Calculated properties

| Compound | Symmetry | Method | Result | experiment |
|---|---|---|---|---|
| HfTe4W | P2/m | DFT (PBE) | density of electronic states g(E) within roughly 0.2 eV on either side of the Fermi level 0.612 states/eV per atom | - |
| Ag2PdSn | Pm | DFT (PBE) | density of electronic states g(E) within roughly 0.2 eV on either side of the Fermi level 0.377 states/eV per atom | - |
| WMoS4 | P2/m | DFT (PBE) | density of electronic states g(E) within roughly 0.2 eV on either side of the Fermi level 0.345 states/eV per atom | - |
| GeMgMn | P4/nmm | LAK | density of electronic states g(E) within roughly 0.2 eV on either side of the Fermi level 0.421 states/eV per atom; spin polarization near E_F -0.07 %; largest single-site spin moment (m_max) 3.414 μ_B | ordered moment 2.9 μB (powder, for Mn, 2 K, neutron diffraction) |